## TiZrHf2N4 (Cm), +1.5% (010) biaxial strain
PBEsol results
lattice constant a: 10.56 Å
lattice constant b: 3.114 Å
lattice constant c: 5.544 Å
density: 10.21 g/cm³
mean distance to the nearest neighbour: 2.209 Å
shortest distance from Hf to its first shell of neighbours: 2.202 Å

## 2H-CuGaO2, at p = 3 GPa
PBE results
lattice constant a: 2.995 Å
lattice constant c: 11.54 Å
density: 6.124 g/cm³
mean distance to the nearest neighbour: 1.900 Å
mean distance from the Ga site to its 6 nearest neighbours: 2.008 Å
lab value: CuGaO2 (R-3m) at ambient pressure: density 6.034 g/cm³ (X-ray)

## TiZr2HfN4 (Imm2), +1.5% (001) biaxial strain
PBE results
lattice constant a: 3.176 Å
lattice constant b: 10.97 Å
lattice constant c: 5.367 Å
density: 8.257 g/cm³
mean distance to the nearest neighbour: 2.233 Å
shortest distance from Ti to its first shell of neighbours: 2.217 Å

## SiCO4 (C2), at p = 7.5 GPa
PBEsol results
lattice constant a: 8.220 Å
lattice constant b: 4.822 Å
lattice constant c: 6.678 Å
density: 2.613 g/cm³
mean distance to the nearest neighbour: 1.403 Å
shortest distance from O to its first shell of neighbours: 1.208 Å

## AlTa3C2 MAX phase
PBEsol results
lattice constant a: 3.077 Å
lattice constant c: 19.13 Å
density: 12.58 g/cm³
mean distance to the nearest neighbour: 2.291 Å
shortest distance from Al to its first shell of neighbours: 2.843 Å
longest distance from Al to its first shell of neighbours: 3.077 Å
lab value: a = 3.1, c = 19.2 Å (293 K, diffraction), density 12.2 g/cm³ (theoretical density from lattice parameters)

## SbVSe4 (P-6m2), +2% (0001) biaxial strain
PBE+D3(BJ) results
lattice constant a: 3.534 Å
lattice constant c: 12.59 Å
density: 5.960 g/cm³
mean distance to the nearest neighbour: 2.667 Å
shortest distance from Se to its first shell of neighbours: 2.550 Å
longest distance from Se to its first shell of neighbours: 2.785 Å

## ZrPtS4 (P2/m)
PBE+D3(BJ) results
lattice constant a: 5.625 Å
lattice constant b: 3.611 Å
lattice constant c: 5.832 Å
density: 5.817 g/cm³
mean distance to the nearest neighbour: 2.451 Å
β of the conventional cell: 92.89 °

## GaIn2BaNaP4 (P-42m), uniaxial strain ε = -4.5% along [001]
PBE results
lattice constant a: 6.598 Å
lattice constant c: 5.816 Å
density: 3.827 g/cm³
mean distance to the nearest neighbour: 2.627 Å
shortest distance from Na to its first shell of neighbours: 2.564 Å
longest distance from Na to its first shell of neighbours: 2.564 Å

## InAgAu2 (P-6m2), at p = 0.5 GPa
LDA results
lattice constant a: 4.183 Å
density: 12.58 g/cm³
mean distance to the nearest neighbour: 2.705 Å
mean distance from the Ag site to its 6 nearest neighbours: 2.752 Å

## Al2BP3 (I-4m2)
PBEsol results
lattice constant a: 3.592 Å
lattice constant c: 16.03 Å
density: 2.533 g/cm³
mean distance to the nearest neighbour: 2.200 Å

## TiSnBa2O6 (P4/mmm)
PBEsol results
lattice constant a: 4.056 Å
lattice constant c: 8.076 Å
density: 6.714 g/cm³
mean distance to the nearest neighbour: 2.160 Å
shortest distance from Ba to its first shell of neighbours: 2.816 Å
longest distance from Ba to its first shell of neighbours: 2.908 Å

## Ti3Hf2N5 (I4/mmm), uniaxial strain ε = +1.2% along [001]
PBE results
lattice constant a: 3.101 Å
lattice constant c: 22.14 Å
density: 8.902 g/cm³
mean distance to the nearest neighbour: 2.131 Å
shortest distance from N to its first shell of neighbours: 2.062 Å
longest distance from N to its first shell of neighbours: 2.379 Å

## Pt2SSe2Te (Pm), -1.2% (100) biaxial strain
PBE+D3(BJ) results
lattice constant a: 5.017 Å
lattice constant b: 3.746 Å
lattice constant c: 6.480 Å
density: 9.652 g/cm³
mean distance to the nearest neighbour: 2.482 Å
shortest distance from Pt to its first shell of neighbours: 2.384 Å

## ZrHfO3Te, sheet, uniaxially strained by +2% along a shortest lattice vector
PBEsol results
lattice constant a: 3.276 Å
lattice constant b: 3.969 Å
mean distance to the nearest neighbour: 2.169 Å
height between the outermost atoms: 5.647 Å
shortest distance from Zr to its first shell of neighbours: 2.093 Å
longest distance from Zr to its first shell of neighbours: 2.292 Å

## Ga2NAs (Pmn21)
r2SCAN results
lattice constant a: 3.591 Å
lattice constant b: 7.314 Å
lattice constant c: 4.969 Å
density: 5.811 g/cm³
mean distance to the nearest neighbour: 2.072 Å
shortest distance from Ga to another atom: 1.966 Å

## SnGeSi4N8 (Pm), uniaxial strain ε = -1.5% along [001]
PBEsol results
lattice constant a: 7.758 Å
lattice constant b: 3.021 Å
lattice constant c: 7.782 Å
density: 4.277 g/cm³
mean distance to the nearest neighbour: 1.759 Å
shortest distance from N to its first shell of neighbours: 1.691 Å

## Ti2SnBa3O9 (P4/mmm), uniaxial strain ε = -0.8% along [001]
PBE results
lattice constant a: 4.100 Å
lattice constant c: 12.13 Å
density: 6.273 g/cm³
mean distance to the nearest neighbour: 2.182 Å
shortest distance from Sn to its first shell of neighbours: 2.050 Å
longest distance from Sn to its first shell of neighbours: 2.121 Å

## Pb3Si3C4Ge2 (P3m1), at 20 GPa
PBE results
lattice constant a: 3.222 Å
lattice constant c: 20.16 Å
density: 8.238 g/cm³
mean distance to the nearest neighbour: 2.080 Å
mean distance from the Pb site to its 4 nearest neighbours: 2.433 Å

## IrBa2O4 (I4/mmm)
LDA results
lattice constant a: 3.946 Å
lattice constant c: 13.06 Å
density: 8.669 g/cm³
mean distance to the nearest neighbour: 2.168 Å
shortest distance from Ir to its first shell of neighbours: 1.973 Å
longest distance from Ir to its first shell of neighbours: 2.031 Å
lab value: a = 4.03, c = 13.333 Å (K2NiF4-type layered perovskite, tetragonal)

## Sr2GeMnO6 (P-3m1), at p = 6 GPa
PBEsol results
remark: not the ground state
lattice constant a: 5.325 Å
lattice constant c: 4.757 Å
density: 5.669 g/cm³
mean distance to the nearest neighbour: 2.042 Å
shortest distance from Mn to its first shell of neighbours: 1.885 Å
longest distance from Mn to its first shell of neighbours: 1.885 Å

## Fe2BaPAs (I4mm)
r2SCAN results
lattice constant a: 3.849 Å
lattice constant c: 12.55 Å
density: 6.340 g/cm³
mean distance to the nearest neighbour: 2.442 Å
shortest distance from Ba to its first shell of neighbours: 3.374 Å
longest distance from Ba to its first shell of neighbours: 4.281 Å

## CuSc2SiN4 (P-6m2)
PBE results
lattice constant a: 3.387 Å
lattice constant c: 9.477 Å
density: 4.190 g/cm³
mean distance to the nearest neighbour: 1.958 Å

## BiSb5Te6 (P3m1), +1.6% biaxial strain in the (0001) plane
PBE+D3(BJ) results
lattice constant a: 4.386 Å
lattice constant c: 23.03 Å
density: 6.852 g/cm³
mean distance to the nearest neighbour: 3.048 Å
shortest distance from Te to its first shell of neighbours: 3.026 Å
longest distance from Te to its first shell of neighbours: 3.406 Å

## In2PAs (P3m1)
PBE results
lattice constant a: 4.285 Å
lattice constant c: 7.044 Å
density: 4.974 g/cm³
mean distance to the nearest neighbour: 2.610 Å